4H-zinc sulphide, started as P63mc (form 2) by GGA-PBEsol => atomic volume 19.2 A^3/atom; vs experiment: volume 19.81 Å³/atom (4-layer polytype, diffraction)